First-principles data

With r²SCAN, we obtain for NiPdPtCu (space group I-4m2) a minimum nickel–palladium bond distance d_min of 2.61 Å, a minimum nickel–platinum bond distance d_min of 2.61 Å and a minimum palladium–copper bond distance d_min of 2.61 Å. Calculations on Sc3Ni8Al (space group R3m) with r²SCAN yield a 450 nm reflectance of 55 %, a 550 nm reflectance of 56 %, a 633 nm reflectance of 63 % and a 650 nm reflectance of 65 %. Calculations on (H3O)2MgZr2(SO4)6·2H2O (space group P1) with HSE06 yield a computed smallest valence-to-conduction band separation at the same k-point of 4.27 eV and a bandgap calculated with spin–orbit coupling (SOC) of 4.25 eV. Calculations on BaAgIn2Sn (space group I4mm) with r²SCAN yield an EFG tensor eigenvalue Vzz for Ba of 4.71 ×10²¹ V/m², an EFG asymmetry (Ba) of 0.00, a size of the Ba NMR quadrupolar coupling CQ of 26.9 MHz, a maximum barium nuclear quadrupole resonance (NQR) frequency of 13.4 MHz, an EFG tensor eigenvalue Vzz for Ag of -3.85 ×10²¹ V/m² and an EFG asymmetry (Ag) of 0.00. With r²SCAN, we obtain for Ba7Ir(BO3)6 (space group R-3) a formation energy per atom of -2.8 eV per atom. With r²SCAN, we obtain for CuMn5S8 (space group F-43m) a net magnetization of 0.7 μB/atom. Calculations on CuReO4 (space group I41cd) with r²SCAN yield a minimum rhenium–oxygen bond distance d_min of 1.74 Å and a minimum copper–oxygen bond distance d_min of 1.90 Å. With r²SCAN+SOC, we obtain for Na2Y(CO3)2(OH) (space group C2/c) a r2SCAN Eg w/ SOC of 5.43 eV. With r²SCAN, we obtain for LaMgIrSi2 (space group I-4m2) a wavelength of the dip in R(λ) of 460 nm and a R at the reflectance dip of 41 %. With r²SCAN, we obtain for ordered Mg0.5Cd0.5S (space group Cm) a conduction-band effective mass of 0.25 m_e. Calculations on ScB2C (space group Pbam) with r²SCAN yield a B0 of 201 GPa. Calculations on Co6OF11 (space group P1) with r²SCAN+U shifted to the HSE06 gap yield a refractive index at 589 nm for light polarized at 44° to a of 1.59, a RI at 589 nm (37° from the c axis) of 1.66 and a refractive index at 589 nm for light polarized at 46° to a of 1.94. In the lab, PtTe2 (P-3m1) shows a plasma energy of 3.43 eV (in the basal plane, 10 K, Drude-Lorentz fit to infrared conductivity). Calculations on PtTe2 (space group P63mc) with r²SCAN+rVV10 yield a plasma frequency ωp of 2.33 eV, a r.m.s. Fermi speed of 4.21 ×10⁵ m/s, a resistivity–mean free path product (ρλ) of 40.6 ×10⁻¹⁶ Ω m², a minimum plasma energy ħω_p of 2.29 eV, a largest principal plasma frequency of 2.42 eV and a product of bulk resistivity and mean free path (ρ0λ) along the optimal axis of 40.5 ×10⁻¹⁶ Ω m². With r²SCAN, we obtain for Y2CoPt3Al4 (space group P-4m2) a volume per atom of 18 Å³/atom. Calculations on CsAgPb2F8 (space group P2/m) with r²SCAN yield a magnitude of ms(Ag) with SOC of 0.42 μB. With r²SCAN, we obtain for Nb2WFe5B2 (space group P4/mbm) a B 2p electron count per atom (filled states) of 2.7 and a centre of gravity of the occupied B 2p states with respect to the Fermi energy of -4.24 eV. With r²SCAN, we obtain for LaRh2Ga (space group R-3m) an unscreened plasma energy of the conduction electrons of 4.03 eV, a lowest of the three principal unscreened plasma energies of 3.73 eV, a lowest volume plasmon energy Ep of 11.82 eV, a solar absorptance at zero transmittance of 41 %, a luminous transmittance of a 10 nm thick film of 19 % and a bandwidth of hyperbolic dispersion of 0.00 eV. With r²SCAN+rVV10, we obtain for Y2SnAs (space group Cmcm) a plasma frequency ωp of 2.75 eV, a r.m.s. Fermi speed of 4.59 ×10⁵ m/s, a resistivity–mean free path product (ρλ) of 33.5 ×10⁻¹⁶ Ω m², a minimum plasma energy ħω_p of 2.07 eV, a largest principal plasma frequency of 3.67 eV and a product of bulk resistivity and mean free path (ρ0λ) along the optimal axis of 18.5 ×10⁻¹⁶ Ω m². Calculations on K2GeVF6 (space group P-1) with r²SCAN+U yield an electron effective mass along [1−1−1] of 0.55 m_e, an effective mass of electrons at an angle of 8° to the crystallographic a axis of 2.5 m_e and an electron effective mass at 8° from [01−1] of 2.5 m_e. With r²SCAN+rVV10, we obtain for Ba3GdInS6 (space group R-3c) an effective mass of holes in the a–b plane of 1.9 m_e and a mh* along c of 2.1 m_e. Calculations on VSe2Br2 (space group P-1) with r²SCAN+rVV10 yield a hole mass mh at 22 degrees from [1−11] of 1.2 m_e, a hole mass mh at 7 degrees from [11−1] of 1.9 m_e and a hole mass mh at 19 degrees from [011] of 3.2 m_e. With r²SCAN, we obtain for NbCrCo (space group Imma) a real permittivity ε′ at 633 nm of 3.3 and an ε″(633 nm) of 36. Calculations on C5H7N5O2S (space group P21/c) with r²SCAN+rVV10 yield a valence-band hole effective mass at an angle of 2° to c of 20 m_e and a hole effective mass along b of 30 m_e. Calculations on Y4Ni10Ga21 (space group C2/m) with r²SCAN yield a stiffness matrix element C46 of -4.7 GPa.